Crystal; Symmetry; Case; Theory; Remark; Result; experiment
Pa5N7Te3; P4/nmm; -; r2SCAN; -; volume 18.8 Å³ per atom; -
ZrInAl2(111) surface; I4/mmm; -; r2SCAN; -; surface energy 1.26 J/m²; -
CsRb2Bi2ScO6; P-3m1; -; r2SCAN; -; formation energy -1.91 eV per atom; -
Ti9O17; C2/m; -; r2SCAN; -; volume 11.2 Å³ per atom; Ti9O17 (P-1): volume = 10.45 Å³/atom (diffraction)
Li3Al3Sb2Te2Br2; P-4m2; -; r2SCAN; -; electronic permittivity by r2SCAN 5.66; -
pyrochlore yttrium hafnate; -; -; r²SCAN+rVV10; -; formation energy -3.89 eV per atom; -
KCuIn2S4(10-17) surface; R3m; -; r²SCAN+rVV10; may be polar; surface energy 0.44 J/m²; -
fcc La; Fm-3m; -; a learned potential, on slabs that it relaxed and DFT didn't; -; "mean surface energy of the equilibrium shape, from slabs that a learned potential relaxed and DFT didn't 0.93 J/m²; share of the equilibrium shape on its main form of face, from slabs that a learned potential relaxed and DFT didn't 39 %; flatness of the equilibrium shape, from slabs that a learned potential relaxed and DFT didn't 1; elongation of the equilibrium shape, from slabs that a learned potential relaxed and DFT didn't 1; sphericity of the equilibrium shape, from slabs that a learned potential relaxed and DFT didn't 0.95"; -
MgPdBr6; P-31c; -; r2SCAN; -; magnetic moment 0.00 μB per atom; -
Ni3SeS; R3; -; PBEsol; -; formation energy -0.38 eV per atom; -
IrOsSbTeSeS; Pca21; -; r²SCAN+rVV10; -; magnetic moment 0.00 μB per atom; -
SrCN2 (strontium carbodiimide); Pa-3; -; r²SCAN+rVV10; -; "density 3.39 g/cm³; energy above competing phases 10 meV/atom; cohesive energy 5.81 eV/atom"; -
manganese(II) metasilicate clinopyroxene; -; -; r²SCAN+U; -; "shear modulus 48 GPa; Young's modulus 121 GPa"; -
MnFeSb; F-43m; elements: metals; r2SCAN; -; energy of the cheapest swap of two unlike atoms 0.47 eV; -
LiLa4Ni; F-43m; -; r2SCAN; -; magnetic moment 0.03 μB per atom; -
Ba3Sr9Bi4I4Br8; C2/m; -; HSE06; -; formation energy -1.82 eV per atom; -